DFT results

## LiI (I4/mmm)
r2SCAN, of the electrons alone, at long wavelengths results
double refraction: 0.013
refractive index n: 1.927
expt.: LiI (Fm-3m): refractive index = 1.955 (at 589.3 nm)

## LiCaBr3Cl2 (Pnma)
r2SCAN meta-GGA results
net spin moment: 0.0 μ_B/atom

## Mg13GeO12 (R-3m)
r2SCAN meta-GGA results
G-modulus: 118 GPa
Young's modulus (Y): 282 GPa

## Nb8V2Re4O7 (P4/mmm)
r2SCAN meta-GGA results
net spin moment: 0.0 μ_B/atom

## (0001) OsTc7N4 surface (P-3m1)
r2SCAN meta-GGA results
E_surf: 1.7 J/m²

## Ca4TlPb3 (P4/mmm)
r2SCAN meta-GGA results
bulk modulus B: 38 GPa

## BeP2N4 (I-42d), temperature: 300
HSE06 hybrid DFT results
lattice contribution to the thermal conductivity at room temperature, maximum over all directions (Boltzmann transport, HSE06): 162.91 W m⁻¹ K⁻¹
mean phonon thermal conductivity κ_ph at room temperature for isotopically pure material (Boltzmann transport, HSE06): 160.61 W m⁻¹ K⁻¹
Γ_4ph/Γ_total of heat-carrying modes (300 K, BTE, HSE06): 1.0 %
phonon mean free path at 50% cumulative lattice thermal conductivity at room temperature (BTE, HSE06): 236.2 nm
BTE-calculated a-axis lattice thermal conductivity κ_L at room temperature at the HSE06 level: 158.92 W m⁻¹ K⁻¹
HSE06-BTE κ_l ∥ b at room temperature: 158.92 W m⁻¹ K⁻¹

## CsGaGe28P4 (F-43m), temperature: 300, bands: hse06, carriers: electrons, doping: 19
r2SCAN's bands fitted to HSE06's (with spin-orbit coupling) results
electronic band gap used (HSE06 hybrid functional, spin-orbit effects included): 0.95 eV

## Ba3Ca4Ru (C2/m)
r2SCAN meta-GGA results
bulk modulus B: 12 GPa

## K2GeH2 (P-1)
r2SCAN meta-GGA results
volume: 32 Å³ per atom

## ZrCoAs (F-43m), temperature: 300
Boltzmann equation in r2SCAN results
Tr(κ_L)/3 (r2SCAN, T = 300 K): 23.4 W m⁻¹ K⁻¹
lattice thermal conductivity along the least conductive direction at room temperature (BTE, r2SCAN): 23.39 W m⁻¹ K⁻¹
κ_ph anisotropy ratio (max/min, 300 K, r2SCAN-BTE): 1.00
average relative linewidth ⟨Γ/ω⟩ at room temperature from the r2SCAN phonon Boltzmann equation: 0.43 %
r2SCAN BTE coherent share of κ_lat at room temperature: 0.45 %

## RbCdAlTe3 (C2/c)
HSE06 hybrid DFT results
formation energy: -0.8 eV/atom

## AgIr3S6 (C2/m)
HSE06 hybrid DFT results
formation energy: -0.5 eV/atom

## Sc14Ni3Ga3 (P42/nmc)
r2SCAN meta-GGA results
current spin polarization (I_maj − I_min)/(I_maj + I_min): 0.00 %

## TlAgTe (Pnma), (100) surface
r2SCAN+rVV10 results
E_surf: 0.4 J/m²

## Ag2CdGeTe2Se2 (C2)
r2SCAN+rVV10 results
volume: 29 Å³ per atom

## Ni5O8 (P63mc)
r2SCAN+U results
formation energy: -0.8 eV/atom

## TiWMoO8 (P21)
DD-r2SCANH with spin-orbit coupling results
energy by which the lowest direct gap exceeds the band gap with the DD-r2SCANH functional: 0.03 eV

## RbSrBi (Pnma)
r2SCAN, at 300 K with vibrations results
r2SCAN volume at room temperature including vibrational effects: 45.04 Å³ per atom

## ZnSiO3 (Pnma)
PBE0, of the electrons alone, at long wavelengths results
refractive index n: 1.910
double refraction: 0.007
expt.: ZnSiO3 (amorphous): refractive index = 1.65 (at 589 nm)

## Be4SeO7 (F-43m)
r2SCAN meta-GGA results
G-modulus: 132 GPa
Young's modulus (Y): 325 GPa

## BaFe2N2 (Cmmm)
HSE06 hybrid DFT results
calculated minimum direct band gap: 0.36 eV

## BeInAlS4 (I-4)
r2SCAN meta-GGA results
formation energy: -1.1 eV/atom

## Zr3Os4Al (R-3m)
r2SCAN meta-GGA results
volume: 17 Å³ per atom